{"formula": "tellurium(IV) oxide (TeO2)", "sg": "Pmc2_1, No. 26", "xc": "RS-DDH", "theoretical E_gap [eV]": 4.76, "expt.": "TeO2 (amorphous): optical gap 3.79 eV (UV optical absorption)"}
{"formula": "Fe4Co3NiPt4", "sg": "Imm2, No. 44", "xc": "GAM", "theoretical E_gap [eV]": 0.00}
{"formula": "epsilon-InSe", "sg": "P-6m2", "case": "sheet, 1 layer", "xc": "HSE06@PBE", "theoretical E_gap [eV]": 2.30, "expt.": "InSe (P-6m2): optical gap 1.9 eV (film, 2 layers, 300 K, photoluminescence)"}
{"formula": "Fe10Si", "case": "(100) slab, ca. 10 Å thick, outermost iron exchanged for ruthenium", "xc": "r2SCAN", "theoretical E_gap [eV]": 0.00}
{"formula": "InAl2GaP2Sb2", "sg": "P1, No. 1", "xc": "HSE06", "theoretical E_gap [eV]": 1.73}
{"formula": "BaPt2P3", "sg": "P21/c", "xc": "PBEsol", "remark": "doubtful: the gap is so narrow that the bands may be crossed or inverted", "theoretical E_gap [eV]": 0.04}
{"formula": "TiSnS4", "sg": "P21/c", "case": "(010) surface, 9.2 Å film", "xc": "HISS", "theoretical E_gap [eV]": 1.30}
{"formula": "SrPt2In2", "sg": "C2/m, No. 12", "case": "(0 1 0) facet, slab thickness = 8.8 Å", "xc": "WC", "theoretical E_gap [eV]": 0.00}
{"formula": "Ca3Pd4Bi2", "sg": "C2/m", "xc": "HSE06", "theoretical E_gap [eV]": 0.00}
{"formula": "Co4Zn", "sg": "I4/m, No. 87", "xc": "OFR2", "theoretical E_gap [eV]": 0.00}
{"formula": "GaAlSeS", "sg": "P3m1, No. 156", "case": "free-standing 2D crystal, 4 monolayers", "xc": "HSE06+D3", "theoretical E_gap [eV]": 1.19}
{"formula": "Fe8Co2Si", "sg": "C2/m, No. 12", "case": "(1 0 0) facet, slab thickness = 6.9 Å", "xc": "HSE06", "theoretical E_gap [eV]": 0.00}
{"formula": "Cs2BiF6", "sg": "Fm-3m, No. 225", "case": "(1 1 1) facet, slab thickness = 21.5 Å", "xc": "HSEsol", "theoretical E_gap [eV]": 0.00}
{"formula": "In2GaTe2Se", "sg": "I4mm", "case": "(100) surface, 4.2 Å film", "xc": "r2SCAN+D4", "theoretical E_gap [eV]": 0.00}
{"formula": "HfZr2TiS2O6", "sg": "C2, No. 5", "xc": "GW (G0W0 from r2SCAN)", "theoretical E_gap [eV]": 2.89}
{"formula": "LaN2", "sg": "Fm-3m, No. 225", "xc": "r2SCAN", "theoretical E_gap [eV]": 0.00}